First-principles data

PET-OMAD-S (machine-learned potential) gives HfTiLi [#129] a lowest optical phonon at the zone centre (negative if imaginary) of 56.95 cm⁻¹.
r2SCAN gives Cd5Se2Te3 [I-4m2] a lowest optical phonon at the zone centre (negative if imaginary) of 29.64 cm⁻¹, a mean lattice thermal conductivity at 300 K of 3.900 W/(m K), a lattice thermal conductivity across the c axis at 300 K of 4.169 W/(m K) and a mean lattice thermal conductivity at 300 K with a single isotope of each element of 3.943 W/(m K).
HSE06 predicts that Al₄AuCu [#97] has a lowest optical phonon at the zone centre (negative if imaginary) of 88.35 cm⁻¹.
LDA gives full-Heusler TiFe₂Sn a lowest optical phonon at the zone centre (negative if imaginary) of 238.1 cm⁻¹.
PBEsol predicts that InAu₂Sb [#6] (uniaxial strain ∥ [010]: +1.5%) has a lowest optical phonon at the zone centre (negative if imaginary) of 39.12 cm⁻¹.
r2SCAN gives ordered K₀.₅Na₀.₅NbO₃ [#6] (-2.25% isotropic strain within the (001) plane) a lowest optical phonon at the zone centre (negative if imaginary) of 96.70 cm⁻¹, a mean electronic relative permittivity of 4.684 and a long-wavelength refractive index (mean over directions) of 2.164. Measurements on K0.5Na0.5NbO3 (alloy, Amm2) find a refractive index of 2.23 (film, at 670 nm, along c, 298 K, approximate value, waveguide refractometry). Measurements on unstrained K0.5Na0.5NbO3 (alloy, Amm2) find an electronic permittivity of 4.8 (99% dense, 295 K, oscillator fit to infrared reflectivity and THz spectra).
SevenNet-0 (machine-learned potential) predicts that Y3Ru2Ni [P4/mmm] has a lowest optical phonon at the zone centre (negative if imaginary) of 56.45 cm⁻¹.
r2SCAN gives NaLi3Be2S4 [Cm] (at 2 GPa) a lowest optical phonon at the zone centre (negative if imaginary) of 105.2 cm⁻¹.
r2SCAN predicts that SrAl₂Te₄ [#125] (-2% isotropic strain within the (110) plane) has a lowest optical phonon at the zone centre (negative if imaginary) of 41.75 cm⁻¹, a mean electronic relative permittivity of 6.532 and a long-wavelength refractive index (mean over directions) of 2.556.
HSE06 predicts that SrZnInSi₂ [#44] has a lowest optical phonon at the zone centre (negative if imaginary) of 64.92 cm⁻¹.
r2SCAN predicts that La2PtSi3 [Imm2] has a lowest optical phonon at the zone centre (negative if imaginary) of 81.12 cm⁻¹.
PBEsol predicts that MgCd₂Te₃ [#36] (uniaxial strain ∥ [001]: -0.75%) has a lowest optical phonon at the zone centre (negative if imaginary) of 28.38 cm⁻¹.